Computed values

When Ga4TeSe3 (P3m1) is calculated with SevenNet-l3i5+D3(BJ) (machine-learned potential), the K0 is 29 GPa. When CdYPd (P-62m, no. 189) is calculated with DFT-PBEsol, the K0 is 93 GPa. When MgZnSi2O6 (R3) is calculated with SevenNet-0+D3(BJ) (machine-learned potential), the K0 is 172 GPa. In experiments on NbC (Fm-3m), the bulk modulus is 296 GPa. When rock-salt niobium carbide is calculated with r2SCAN+rVV10, the K0 is 315 GPa. We ran PET-OMat-S (machine-learned potential) on SnAl3 (Cmmm, no. 65) and found that its K0 is 59 GPa. We ran MACE-MPA-0+D3(BJ) (machine-learned potential) on MgCdZn2Se4 (Pm, no. 6) and found that its K0 is 54 GPa. When CeCo2GeSi (I4mm, no. 107) is calculated with MACE-MPA-0 (machine-learned potential), the K0 is 120 GPa. We ran DFT-PBE on V2MnCoAs2 (R3m, no. 160) and found that its K0 is 181 GPa. We ran DFT-PBE on HgZnS2 (P3m1) and found that its K0 is 57 GPa. We ran PET-MAD-S 1.6 (machine-learned potential) on BaCaGa2Bi2 (P2/m) and found that its K0 is 34 GPa. When Ba3ZrSn2O9 (P4/mmm, no. 123) is calculated with DFT-PBEsol, the K0 is 155 GPa. When Ti2SnSiO8 (Pmmm, no. 47) is calculated with rigid-ion Morse (force field), the K0 is 242 GPa. We ran PET-OMAD-S+D3(BJ) (machine-learned potential) on Ga4Se3S (P3m1, no. 156) and found that its K0 is 38 GPa. When NaSbSe2 (R-3m, no. 166) is calculated with DFT-PBEsol, the K0 is 40 GPa. We ran PET-OMat-S (machine-learned potential) on MnPd6Ni5 (P4/mmm, no. 123) and found that its K0 is 167 GPa. We ran PET-OMat-S (machine-learned potential) on Zr5SiN8 (R-3m) and found that its K0 is 194 GPa. We ran SevenNet-0 (machine-learned potential) on Pb2SnSe3 (P-3m1, no. 164) and found that its K0 is 42 GPa. When Ti3Co3GeSi2 (P-62m, no. 189) is calculated with SevenNet-l3i5 (machine-learned potential), the K0 is 156 GPa. When InScN2 (P3m1) is calculated with SevenNet-0 (machine-learned potential), the K0 is 135 GPa. In experiments on K2ReCl6 (Fm-3m), the bulk modulus is 16.1 GPa. When antifluorite K2ReCl6 (Fm-3m) is calculated with PET-OMat-S (machine-learned potential) (remark: not the ground state), the K0 is 11 GPa. We ran PET-OMat-S (machine-learned potential) on MgGeAs2 (Pna21) and found that its K0 is 51 GPa. When YSc2Al2N5 (R-3m, no. 166) is calculated with MACE-MPA-0 (machine-learned potential), the K0 is 203 GPa. Experimentally, Si3N4 (P63/m) has a bulk modulus of 270 GPa (equation of state). When beta-silicon nitride (started as P63) is calculated with DFT-PBEsol, the K0 is 243 GPa. We ran PET-OMAD-S (machine-learned potential) on Al5P3As2 (I-4m2) and found that its K0 is 77 GPa. Measurements on unstrained InP (F-43m) find a bulk modulus of 71 GPa (from measured elastic constants). When InP (P63mc) (on the lattice of InAs) is calculated with PET-OMat-S+D3(BJ) (machine-learned potential), the K0 is 34 GPa. In experiments on C (diamond, Fd-3m), the bulk modulus is 420 GPa (single crystal). We ran GFN1-xTB (tight binding) on rhombohedral graphite (C) (R-3m) (started as R-3m (form 1)) and found that its K0 is 180 GPa. When MnMoPAs (P3m1, no. 156) is calculated with MACE-MPA-0 (machine-learned potential) (remark: not the ground state), the K0 is 159 GPa. When Hf5ZrCN5 (Cm) is calculated with PET-OMat-S (machine-learned potential), the K0 is 247 GPa. We ran PET-OMAD-S (machine-learned potential) on Ti3VWC5 (R3m) and found that its K0 is 275 GPa. When MoS2 (R3m) is measured, the bulk modulus is 49 GPa (3-layer polytype, powder, 300 K, synchrotron X-ray diffraction). When rhombohedral molybdenum disulfide is calculated with PBE+D3(BJ), the K0 is 63 GPa. Experimentally, InN (Fm-3m) has a bulk modulus of 170 GPa. When rock-salt indium nitride (Fm-3m, no. 225) is calculated with CHGNet 0.3.0 (machine-learned potential), the K0 is 99 GPa. We ran SevenNet-l3i5 (machine-learned potential) on Na2Pb6BiSbO12 (R-3, no. 148) and found that its K0 is 67 GPa.